According to r²SCAN+U, Ca3MoO6 in R3 has an atomic volume of 13.3 Å3/atom.
According to LDA, rhombohedral NaTa7Sn2C6 in #160 has a formation energy from the elements of -0.58 eV atom⁻¹.
At the r2SCAN level, orthorhombic Fe2AlB2 in #55 shows a net spin moment of 0.60 μB per atom. Experiment gives FeAl0.5B (alloy, Cmmm) a saturation moment per atom of 0.488 μB (5 K, SQUID saturation magnetization).
At the r2SCAN level, KNaNb2O6 in Amm2 shows a net spin moment of 0.00 μB per atom.
At the derived from HSE06, and from a hydrogen-like model (on r²SCAN+rVV10's band mass), and from the study of a defect (r²SCAN+rVV10, against HSE06's band edges) level, a substitutional N impurity at the C site (NC) in monoclinic ordered Ba1.5Sr0.5C3 in #8 shows an ionized donor formation energy with the Fermi level at the conduction band minimum of 0.39 eV.
According to r2SCAN, Gd8Fe7O24 in P-1 has a rigidity modulus of 70 GPa and a modulus of elasticity of 184 GPa.
According to HSE06, TiSnF6 in Fm-3m has a theoretical smallest valence-to-conduction band separation at the same k-point of 3.92 eV and a theoretical E_gap with SO coupling of 3.91 eV.
At the r2SCAN level, the (110) surface of Pb3SnTe4 in Pm-3m (remark: on (110), next to Pb, Sn and Te) shows a H2 dissociated-state energy with the fragments next to each other (r2SCAN meta-GGA) of 1.38 eV.